double perovskite Ba2NiWO6 by r²SCAN+U -> ΔE_f -2.62 eV atom⁻¹
olivine-type Tm2ZnS4 by PBE+D3 -> a-axis lattice constant 13.217 Å, b 7.705 Å, unit-cell parameter c 6.234 Å; vs observed: a = 13.308, b = 7.769, c = 6.285 Å (diffraction, on the paper's own axes)
cubic perovskite KTaO3 by MS2 -> ΔE_f -2.71 eV atom⁻¹; vs observed: formation enthalpy -1408 kJ/mol (perovskite, powder, calorimetry)
Tl3AsSe3 (#160) by LAK -> a-axis lattice constant 10.460 Å, unit-cell parameter c 7.371 Å; vs observed: a = 9.87, c = 7.094 Å (single crystal)
beryllium iodide BeI2 (#142) by vdW-DF2 -> ΔE_f -0.58 eV atom⁻¹; vs observed: BeI2 (phase not stated): formation enthalpy -192.5 kJ/mol, or -0.665 eV/atom (298.15 K)
thorium selenide Th2Se5 (#60), on the r2SCAN structure by DD-RSH-CAM with spin-orbit coupling -> theoretical direct band gap 1.31 eV
nickel sulfide Ni3S4 (#227) by r²SCANh -> ΔE_f -0.52 eV atom⁻¹; vs observed: formation enthalpy -301.2 kJ/mol (298 K)
Ba2GdInSe5 (Cmc21) by revPBE -> mean atomic volume 32.2 Å3/atom; vs observed: volume 29.57 Å³/atom (153 K, diffraction)